Computed values

compound & symmetry & case & lab value & functional & remark & result \\
\hline
orthorhombic tridymite (SiO2) & No. 20 & (001)-plane biaxial strain: -0.5% & - & PET-OMat-S (machine-learned potential) & - & energy relative to the unstrained structure 0.186 meV/atom; ⟨σ_∥⟩ (tension positive) -0.374 GPa \\
KRb2TeH & No. 123 & +1% strain applied along the [100] axis & - & SevenNet-l3i5 (machine-learned potential) & - & mean atomic volume 36.2 Å³/atom \\
H2HgF4 & C2/m & at 1.5 GPa & - & optB88-vdW & - & mean atomic volume 10.8 Å³/atom \\
LaNa2CsCl6 & No. 146 & - & - & DFT (r2SCAN) & doubtful & hole conductivity effective mass (directional harmonic mean) 3.025 m_0 \\
B2 NiMn & Pm-3m & -1.6% uniaxial strain along [110] & unstrained NiMn (Pm-3m): volume 13.23 Å³/atom (diffraction) & DFT (LDA) & - & mean atomic volume 11.4 Å³/atom \\
Mo2HfSi2C5 & No. 160 & - & - & hybrid DFT (HSE06) & - & theoretical band-gap energy 0.00 eV \\
InAg2 & No. 63 & (001)-plane biaxial strain: -1.5% & - & hybrid DFT (HSE06) & - & density of states within about 0.2 eV of the Fermi energy 0.254 states/eV per atom; energy relative to the unstrained structure 2.581 meV/atom; ⟨σ_∥⟩ (tension positive) -1.576 GPa \\
TiTaN2 & No. 31 & - & - & hybrid DFT (HSE06) & doubtful: it includes the strain energy of another functional's geometry & formation enthalpy -1.06 eV atom⁻¹ \\
PbLi2SSe2 & No. 36 & - & - & PET-OMAD-S (machine-learned potential) & - & minimum optical phonon frequency ω_min at the Γ point (imaginary modes negative) 37.25 cm⁻¹ \\
BeHgMgS3 & No. 44 & - & - & DFT-PBEsol & without LO-TO splitting & ω_max(Γ) 526 cm⁻¹ \\
SnGa2Ni2 & No. 164 & (0001)-plane biaxial strain: -3% & - & hybrid DFT (HSE06) & without LO-TO splitting & ω_max(Γ) 248 cm⁻¹ \\
RhLuF6 & No. 148 & - & - & SevenNet-0 (machine-learned potential) & - & mean atomic volume 15.2 Å³/atom \\
AlGaInBAs3N & No. 1 & - & - & DFT-PBEsol & - & mean N NN distance 1.517 angstrom \\
InLaOSe2 & No. 129 & - & - & MACE-MPA-0 (machine-learned potential) & without LO-TO splitting & ω_max(Γ) 425 cm⁻¹ \\
RhCo7 & Fm-3m & on the lattice of RhCu7 & - & PET-OMat-S (machine-learned potential) & - & minimum optical phonon frequency ω_min at the Γ point (imaginary modes negative) 84.43 cm⁻¹ \\
tetragonal Fe2B & - & external pressure of 8 GPa & Fe2B (I4/mcm) at ambient pressure: saturation moment per atom 1.27 μB (0 K, absolute saturation) & DFT (r2SCAN) & - & total magnetic moment per atom 1.51 Bohr magnetons per atom \\
IrCoCu2S4 & No. 6 & - & - & DFT (r2SCAN) & doubtful & hole conductivity effective mass (directional harmonic mean) 1.312 m_0 \\
TiHfSi2O8 & No. 21 & -1.5% strain applied along the [010] axis & - & hybrid DFT (HSE06) & - & theoretical band-gap energy 4.05 eV \\
AuV & No. 123 & - & - & optB86b-vdW & - & density of states within about 0.2 eV of the Fermi energy 1.294 states/eV per atom; average Fermi velocity 3.431 10⁵ m/s; polarization-averaged intraband plasma energy 5.772 eV; intraband plasma energy for polarisation parallel to the basal plane 6.155 eV; Drude plasma frequency for light polarized along c 4.917 eV; direction-averaged ρλ 6.167 10⁻¹⁶ Ω m² \\
WFeB4 & No. 71 & - & - & PET-OMat-S (machine-learned potential) & - & minimum optical phonon frequency ω_min at the Γ point (imaginary modes negative) -58.08 cm⁻¹ \\
TaAlCa2O6 & No. 225 & - & - & AM05 & - & theoretical band-gap energy 3.55 eV \\
Mn2N & No. 194 & external pressure of 6 GPa & - & HISS & - & theoretical band-gap energy 0.00 eV \\
Zn2Ge & No. 225 & - & - & DFT (LDA) & - & second-order elastic constant C44 20.09 GPa; Poisson's ratio (Voigt–Reuss–Hill average) 0.415; longitudinal sound speed in the polycrystalline material 3.862 km s⁻¹; transverse wave speed c_T in a polycrystalline solid 1.474 km s⁻¹; θ_D from the mean sound velocity 193.7 K \\
Au2InAsTe4 & No. 1 & - & - & DFT-PBEsol & doubtful: the gap is so narrow that the bands may be inverted & hole conductivity effective mass (directional harmonic mean) 0.331 m_0 \\
B2NP & No. 156 & (10-10)-plane biaxial strain: +1% & - & PET-OMAD-S (machine-learned potential) & without LO-TO splitting & ω_max(Γ) 938 cm⁻¹ \\
NbAg3Se2Te2 & No. 35 & - & - & DFT (r2SCAN) & - & hole conductivity effective mass (directional harmonic mean) 0.511 m_0 \\
AlAuHf & No. 194 & fixed NbAuAl cell & - & DFT (r2SCAN) & - & density of states within about 0.2 eV of the Fermi energy 0.693 states/eV per atom \\
CoSi & No. 194 & - & - & DFT (r2SCAN) & - & mean atomic volume 12.1 Å³/atom \\
SnMnSr2O6 & No. 87 & - & - & hybrid DFT (HSE06) & - & lattice parameter a 5.508 angstrom; cell parameter along the c axis 7.900 angstrom; density ρ 6.164 g/cm³; avg. NN distance r_NN 2.050 angstrom; minimum first-shell distance around O 1.897 angstrom; first-shell O bond distance (max.) 2.047 angstrom \\
In4BAs5 & No. 82 & - & - & PBE0 & - & theoretical band-gap energy 1.43 eV \\
AgZnScY & No. 216 & - & - & PET-OMat-S (machine-learned potential) & without LO-TO splitting & ω_max(Γ) 173 cm⁻¹ \\
NaSr2LaSe4 & P2/m & - & - & mBJ & - & theoretical band-gap energy 2.34 eV \\